Calculated properties

According to r²SCAN+SOC, ThCr2Si2-type LaCo2P2 [I4/mmm] (at 6 GPa) has an electronic density of states near the Fermi level (within about 0.2 eV) of 0.558 states/eV per atom, a maximum spin magnetic moment on a single atom of 0.666 Bohr magnetons and a maximum on-site orbital magnetic moment (absolute value) of 0.014 Bohr magnetons. Experiment gives LaCo2P2 (I4/mmm) an ordered moment of 0.44 μB (for Co, by neutron diffraction, on a polycrystal).
According to r2SCAN, rhombohedral ordered Zn0.25Hg0.75S [R3m, #160] (remark: doubtful: the gap is so narrow that the bands may be inverted) has a CBM effective mass of 0.03 m₀.
According to Tersoff (force field), orthorhombic ordered Ge0.25Si0.75 [Pmma, #51] (-1% uniaxial strain along [100]) has a cell volume per atom of 20.5 Å³ per atom.
According to r²SCAN+SOC, ZrPdAg [P4/nmm] has a heat of formation of -0.39 eV atom⁻¹.
At the vdW-DF3-opt2 level, Cu2Ga2Se3S [C2] (remark: doubtful: it includes the strain energy of another functional's geometry) shows an energy of mixing ΔE_mix (reference states: CuGaSe2 and CuGaS2, both in space group I-42d) of 3.652 meV atom⁻¹.
At the r²SCAN+rVV10 level, Sn2Ge3S2Se3 [R3m] (-2.25% uniaxial strain along [0001]) shows a theoretical minimum direct band gap of 0.363 eV.
According to r2SCAN, orthorhombic LuAuOS [Cmme, #67] has a theoretical VBM–CBM gap of 0.58 eV.
At the LDA level, cubic Nb2CrMn [Fm-3m, #225] (remark: without LO-TO splitting) shows a top zone-centre optical mode of 271 cm^-1.
At the r2SCAN level, tetragonal K2TaSCl5 [I4mm, #107] (remark: doubtful) shows a directionally averaged hole effective mass (harmonic mean) of 1.556 m₀.
At the HSE06+D3(BJ) level, trigonal HfMoS3Te [P3m1, #156] (at 3 GPa) shows an electronic density of states near the Fermi level (within about 0.2 eV) of 0.513 states/eV per atom.
According to PBEsol+SOC, tetragonal CaMnSn [P4/nmm, #129] has a maximum spin magnetic moment on a single atom of 3.680 Bohr magnetons and a maximum on-site orbital magnetic moment (absolute value) of 0.033 Bohr magnetons.
At the MS2 level, cubic MgZrPdGa [F-43m, #216] shows a cell volume per atom of 17.4 Å³ per atom.
According to HSE06, tetragonal LaNiSn [P4/nmm, #129] (remark: doubtful: it includes the strain energy of another functional's geometry) has a heat of formation of -0.45 eV atom⁻¹.
At the LDA level, zincblende CdSe (-1% biaxial strain in the (110) plane) shows a strain energy of 1.400 meV atom⁻¹ and a mean in-plane stress σ_∥ (positive = tensile) of -0.811 GPa.
At the GFN1-xTB (tight binding) level, orthorhombic GaAl3P2As2 [Amm2, #38] (at 2 GPa) shows a cell volume per atom of 21.2 Å³ per atom.
According to PBEsol, La2PdSi [Amm2] has a VRH Poisson's ratio of 0.362, a polycrystalline longitudinal sound velocity of 3.610 km s⁻¹, an isotropic aggregate V_S of 1.681 km s⁻¹ and a θ_D from elastic constants of 193.3 K.